| Formula | Symmetry | Case | measured | Functional | Remark | Top optical phonon [cm⁻¹] |
|---|---|---|---|---|---|---|
| fluorite-type AuIn<sub>2</sub> | - | +1% biaxial strain in the (110) plane, other dimensions held | - | r2SCAN | without LO-TO splitting | 113 |
| Sc<sub>4</sub>HfZrCo<sub>6</sub> | I4/mmm | - | - | SevenNet-0 (machine-learned potential) | without LO-TO splitting | 225 |
| VGaFe<sub>2</sub> | P4/mmm | - | - | HSE06 | without LO-TO splitting | 342 |
| Ti<sub>2</sub>RhPtGa<sub>2</sub> | P-6m2 | +2.4% biaxial strain in the (0001) plane | - | PBEsol | without LO-TO splitting | 303 |
| Pb<sub>3</sub>MgSe<sub>4</sub> | R-3m | - | - | r2SCAN | without LO-TO splitting | 232 |
| Sc2InN3 | P21/m | - | - | PBEsol | without LO-TO splitting | 623 |
| AgAuSn<sub>8</sub> | C222 | +2% biaxial strain in the (100) plane, other dimensions held | - | PBEsol | without LO-TO splitting | 134 |
| WAlO<sub>4</sub> | Cmmm | -1.5% uniaxial strain along [001] | - | r2SCAN | without LO-TO splitting | 894 |
| Ta<sub>5</sub>Sn | Cmmm | - | - | HSE06 | without LO-TO splitting | 211 |
| YCd<sub>2</sub> | P6/mmm | - | - | PET-OMat-S (machine-learned potential) | without LO-TO splitting | 151 |
| Nb<sub>3</sub>Rh | Pm-3n | +1% uniaxial strain along [110], other dimensions held | - | r2SCAN | without LO-TO splitting | 299 |
| chalcopyrite copper gallium disulfide | I-42d | -1.5% biaxial strain in the (001) plane | unstrained CuGaS2 (chalcopyrite, I-42d): highest zone-centre phonon 372 cm⁻¹ (Raman spectroscopy) | PET-MAD-S 1.6 (machine-learned potential) | without LO-TO splitting | 353 |